Calculated properties

Calculations on CdInPS (R3m) with r2SCAN+rVV10 yield a theoretical VBM–CBM gap of 1.14 eV.
With DD-r2SCANH with spin-orbit coupling, we obtain for Ca₇PbTi₁₆O₄₀ (calcium lead titanium oxide) (No. 42) a theoretical VBM–CBM gap of 5.04 eV.
Calculations on Ba₈Bi₁₅NbO₄₈ (barium bismuth niobium oxide) (No. 149) with HSE06 hybrid DFT yield a theoretical VBM–CBM gap of 2.78 eV.
With HSE06 hybrid DFT, we obtain for Mg₂ZrN₂ (magnesium zirconium nitride) (No. 164) a theoretical VBM–CBM gap of 0.00 eV.
Calculations on MgGa₂GeN₄ (No. 31) with DD-r2SCANH with spin-orbit coupling yield a theoretical VBM–CBM gap of 4.23 eV.
Calculations on Nb₂SiTe₄ (No. 2) with HSE06 hybrid DFT yield a theoretical VBM–CBM gap of 0.38 eV. In experiments on Nb2SiTe4 (monoclinic layered, P21/c), the band gap is 0.3 eV (single crystal, 77 K, ARPES).
Calculations on Tl₂Cu₂SnTe₄ (thallium copper tin telluride) (No. 42) with HSE06 hybrid DFT yield a theoretical VBM–CBM gap of 0.79 eV.
Calculations on Pt7Sn8OsS8 (P1) with HSE06 hybrid DFT yield a theoretical VBM–CBM gap of 0.36 eV.
Calculations on Na4TeO5 (P-1) with HSE06 hybrid DFT yield a theoretical VBM–CBM gap of 4.14 eV.
Calculations on Mn₅Co₆Si (manganese cobalt silicide) (No. 71) with r2SCAN meta-GGA yield a theoretical VBM–CBM gap of 0.00 eV.
Calculations on ordered Sr₀.₇₅Ca₀.₂₅S (No. 65) with HSE06 hybrid DFT yield a theoretical VBM–CBM gap of 3.43 eV.
With r2SCANh, we obtain for MnIn₇As₈S₃₂ (No. 82) a theoretical VBM–CBM gap of 1.26 eV.
Calculations on barium hexafluorostannate (No. 148) with HSE06 hybrid DFT yield a theoretical VBM–CBM gap of 7.87 eV.
Calculations on M'-holmium orthotantalate with HSE06 hybrid DFT (remark: 4f levels left out) yield a theoretical VBM–CBM gap of 5.76 eV.
Calculations on RbSnF₃ (rubidium tin fluoride) (No. 148) with G0W0 with spin-orbit coupling yield a theoretical VBM–CBM gap of 6.68 eV.
With G0W0 with spin-orbit coupling, we obtain for BaIn₂O₄ (barium indium oxide) (No. 14) a theoretical VBM–CBM gap of 3.09 eV. In the lab, it shows a band gap of 2.8 eV (monoclinic, powder, diffuse reflectance).
With DD-RSH-CAM with spin-orbit coupling, we obtain for Na₆ZnS₄ (sodium zinc sulfide) (No. 186) a theoretical VBM–CBM gap of 4.47 eV. Measurements on Na6ZnS4 (P63mc) find a band gap of 3.47 eV (diffuse reflectance).
With HSE06 hybrid DFT, we obtain for SrMg(CO₃)₂ (No. 167) a theoretical VBM–CBM gap of 7.18 eV.
With GW (G0W0 from r2SCAN), we obtain for magnesium orthovanadate (No. 64) a theoretical VBM–CBM gap of 5.86 eV. Measurements on Mg3V2O8 (Cmce) find an optical gap of 3.85 eV (fundamental absorption boundary, optical absorption).
Calculations on SnV₂O₆ (tin vanadium oxide) (No. 136) with r2SCAN+rVV10 yield a theoretical VBM–CBM gap of 0.35 eV.
Calculations on Sr₂MnZrO₆ (strontium manganese zirconium oxide) (No. 225) with HSE06 hybrid DFT yield a theoretical VBM–CBM gap of 3.47 eV.
With HSE06 hybrid DFT, we obtain for MgZn2O3 (Cmc21) a theoretical VBM–CBM gap of 3.43 eV. Experimentally, MgZn2O3 (alloy, P63mc) has a band gap of 3.99 eV (film, optical transmission).
With DD-r2SCANH with spin-orbit coupling, we obtain for CuZn₃InS₅ (copper zinc indium sulfide) (No. 20) a theoretical VBM–CBM gap of 2.31 eV.
Calculations on GdCd₂Sn intermetallic (No. 139) with r2SCAN meta-GGA yield a theoretical VBM–CBM gap of 0.00 eV.